Computed values

According to DFT (LDA), GaY2Ag [#225] has a theoretical energy band gap of 0.00 eV.
According to DFT-HSE06, Ca6GeO8 [Fm-3m] (on the lattice of Sr6GeO8) has a theoretical energy band gap of 3.49 eV.
At the mBEEF level, Sn3Cu2In [#187] shows a theoretical energy band gap of 0.00 eV.
According to DFT-PBEsol, AgInSe2O8 [#12] has a theoretical energy band gap of 0.67 eV.
According to HSE12s, Pd2CuGa [#123] has a theoretical energy band gap of 0.00 eV.
At the DFT-r2SCAN level, LaAg2GeSi [#107] shows a theoretical energy band gap of 0.00 eV.
According to BEEF-vdW, ordered Mg1.5Cd0.5Pd3Si [#160] has a theoretical energy band gap of 0.00 eV.
According to DFT-r2SCAN, TlGeSbBr6 [#149] has a theoretical energy band gap of 2.29 eV.
According to DFT-r2SCAN, CdHgZnSe3 [Pmm2] has a theoretical energy band gap of 0.52 eV.
According to r2SCAN+D3(BJ), ZnIn2Te4 [#160] has a theoretical energy band gap of 0.30 eV. When ZnIn2Te4 (I-4) is measured, the band gap is 1.4 eV (roughly, a direct gap, at an unstated temperature, by optical absorption).
At the DFT-HSE06 level, AlZn3 [#166] (+1.5% (0001) biaxial strain) shows a theoretical energy band gap of 0.00 eV.
At the DFT-HSE06 level, AlInWO6 [P312] (+2% biaxial strain in the (10-10) plane, other dimensions held) shows a theoretical energy band gap of 3.54 eV.